First-principles data

Calculations on rhombohedral NiTe (R3m, #160) with r²SCAN+rVV10+SOC yield an electronic DOS in a window of about ±0.2 eV centered on the Fermi energy of 0.652 states/eV per atom and an average Fermi velocity of 4.959 10⁵ m/s.
With r²SCAN, we obtain for tetragonal NbCo<sub>2</sub>Al<sub>3</sub> (P4/mmm, #123) an a-axis lattice constant of 2.839 Å and a lattice parameter c of 9.687 Å.
Calculations on a neutral S vacancy defect (site 1 of 5) in monoclinic Hf<sub>3</sub>ZrS<sub>5</sub>Te<sub>3</sub> (Pm, #6) (24-atom cell) with r²SCAN+D3(BJ) yield an average displacement of first-nearest-neighbor atoms away from the defect site of -0.002 Å and a greatest distance moved by any host atom of 0.046 Å.
Calculations on tetragonal Co<sub>5</sub>NiS<sub>8</sub> (I-4m2, #119) with r²SCAN yield an a-axis lattice constant of 6.561 Å and a lattice parameter c of 9.279 Å.
With GGA-PBEsol, we obtain for Mn substituting for V in VW2Si6 (I4/mmm) (1 in 4) a ΔE<sub>sub</sub> of 0.31 eV.
Calculations on a two-dimensional (2D) nanosheet of orthorhombic TaGeTe<sub>4</sub> (Cmc2<sub>1</sub>, #36) (2 layers) with r²SCAN yield an electronic DOS in a window of about ±0.2 eV centered on the Fermi energy of 0.408 states/eV per atom.
Calculations on tetragonal In<sub>5</sub>Sn<sub>3</sub> (P4/mmm, #123) with GGA-PBEsol yield an electronic DOS in a window of about ±0.4 eV centered on the Fermi energy of 0.466 states/eV per atom.
Calculations on the (010) surface of Ag3BiTe4 (Pmn21) (15.5 Å film) with GGA-PBEsol yield a surface formation energy of 0.22 J m⁻².
With HSE06, we obtain for orthorhombic In<sub>6</sub>Ga<sub>2</sub>As<sub>4</sub>Sb<sub>3</sub>P (Fmm2, #42) a theoretical band-gap energy of 0.31 eV.
Calculations on a Ga atom occupying a S lattice site (site 2 of 3) in monoclinic V<sub>5</sub>S<sub>8</sub> (C2/m, #12) (3.12% Ga) with GGA-PBEsol yield an a-axis lattice constant of 11.18 Å, a lattice constant b of 6.440 Å, a lattice parameter c of 7.860 Å and a relative change in mean atomic volume of 0.103 %.
Calculations on a neutral Al-on-Ge antisite in ScAlGe (P4/nmm) (24-atom cell) with GGA-PBEsol yield an electronic DOS in a window of about ±0.4 eV centered on the Fermi energy of 0.493 states/eV per atom.
Calculations on a Co atom occupying a Ge lattice site in tetragonal MgGeAs<sub>2</sub> (I-42d, #122) (1 in 10) with r²SCAN yield a total spin moment m<sub>s</sub> of the cell of 3 μ_B and a highest spin magnetic moment among all atomic sites of 2.063 μ_B.
Calculations on tetragonal PtPd<sub>12</sub>In<sub>3</sub> (P4/mmm, #123) with GGA-PBEsol yield an electronic DOS in a window of about ±0.4 eV centered on the Fermi energy of 0.929 states/eV per atom.
With GGA-PBEsol, we obtain for a Cl atom occupying a S lattice site (site 1 of 2) in monoclinic Zn<sub>4</sub>S<sub>2</sub>SeTe (Pm, #6) (under -2.4% of biaxial strain in the (001) plane ({10-10} on the underlying hexagonal axes), 1 in 8) an a-axis lattice constant of 6.349 Å, a lattice constant b of 3.866 Å, a lattice parameter c of 7.165 Å, an average distance from the dopant site to its 4 nearest neighbors of 2.634 Å and a relative change in mean atomic volume of 2.471 %.
With GGA-PBEsol, we obtain for a neutral Sr vacancy (site 2 of 3) in Sr6Sn2O (P21/c) (36-atom cell) (remark: doubtful) a total spin moment m<sub>s</sub> of the cell of 2 μ_B.
With GGA-PBEsol, we obtain for hexagonal Ti<sub>2</sub>NSb (P6<sub>3</sub>/mmc, #194) an enthalpy of formation of -1.20 eV/atom.
Calculations on double perovskite La<sub>2</sub>ZnTiO<sub>6</sub> (010) (11.2 Å film) with r²SCAN yield a theoretical lowest direct bandgap of 3.429 eV. In experiments on bulk La2ZnTiO6 (P21/c), the band gap is 3.9 eV (powder, diffuse reflectance).
Calculations on a Si atom occupying a C lattice site in a sheet of Nb<sub>2</sub>CSe<sub>2</sub> (1 in 9) with HISS (remark: doubtful: the cells may differ in a second way, such as a distortion that only some of them made, so their differences needn't come from the stated change) yield an electronic DOS in a window of about ±0.4 eV centered on the Fermi energy of 0.090 states/eV per atom.
Calculations on Mg2TiO4 (P-1) with HSE06 yield a theoretical band-gap energy of 4.33 eV.
Calculations on a neutral Zn-on-Cd antisite in tetragonal Mg<sub>2</sub>CdZnO<sub>4</sub> (P-4m2, #115) (32-atom cell) with HSE06 yield a theoretical widest band gap in the vicinity of the Fermi level of 3.032 eV and a theoretical E<sub>gap</sub> (HOMO-LUMO) of 3.032 eV.
With r²SCAN, we obtain for tetragonal AuAg<sub>2</sub>SiSe<sub>4</sub> (100) (I-42m, #121) (11.5 Å film) an average nearest-neighbour interatomic distance of 2.380 Å, a z<sub>max</sub> − z<sub>min</sub> of the slab's atomic positions of 11.69 Å and a minimum nearest-neighbour distance of 2.220 Å.
With AM05, we obtain for a (010)-oriented film of Mg<sub>2</sub>ZnSi (about 8 Å thick (on the ordered crystal's own axes), with Al for the outermost Mg) a work function Φ of 3.98 eV.
Calculations on trigonal W<sub>2</sub>RuNi<sub>2</sub>Si<sub>4</sub> (11-20) (P3m1, #156) (3.9 Å film) with r²SCAN yield a theoretical band-gap energy of 0.00 eV.
With DD-RSH-CAM, we obtain for a neutral Pb vacancy in RbPb2Br5 (I4/mcm) (32-atom cell) a theoretical widest band gap in the vicinity of the Fermi level of 3.120 eV and a theoretical E<sub>gap</sub> (HOMO-LUMO) of 3.120 eV. Experiment gives undoped RbPb2Br5 (I4/mcm) an optical gap of 3.42 eV (polarized optical absorption edge).
Calculations on monoclinic Fe<sub>4</sub>Pt<sub>3</sub>Pd<sub>2</sub> (001) (C2/m, #12) (15.3 Å film) with vdW-DF-C09 (remark: doubtful: it includes the strain energy of another functional's geometry) yield a surface formation energy of 2.77 J m⁻².
Calculations on a neutral Se vacancy (next to 2 Mo and 1 V) in WMo2VSe8 (Pmm2) (24-atom cell, from the pure elements) with MACE-MPA-0 (machine-learned potential) (remark: doubtful: it includes the strain energy of another functional's geometry) yield a defect formation energy of 2.24 eV.
With optPBE-vdW, we obtain for tetragonal IrPt<sub>8</sub> (001) (I4/mmm, #139) (7.8 Å film) a work function Φ of 5.84 eV.
Calculations on hexagonal Mg<sub>5</sub>Zn (11-20) (P-6m2, #187) (7.8 Å film) with GGA-PBEsol yield a work function Φ of 3.56 eV.
With HSE06, we obtain for the (110) surface of TiWCr2N2 (P4mm) (8.3 Å film) a theoretical band-gap energy of 0.00 eV.
With HSE06, we obtain for a neutral Al-on-Y antisite in tetragonal Y<sub>2</sub>Cu<sub>4</sub>GaAl<sub>3</sub> (P-4m2, #115) (30-atom cell) an electronic DOS in a window of about ±0.4 eV centered on the Fermi energy of 0.352 states/eV per atom.
Calculations on neutral interstitial Li in tetragonal BeCdGe<sub>2</sub>As<sub>4</sub> (I-4, #82) (32-atom cell) with r²SCAN yield a greatest distance moved by any host atom of 0.144 Å.
With GGA-PBEsol, we obtain for the (110) surface of CsAlSe2 (Ama2) (8.3 Å film) a conduction band minimum below the vacuum level of 2.76 eV.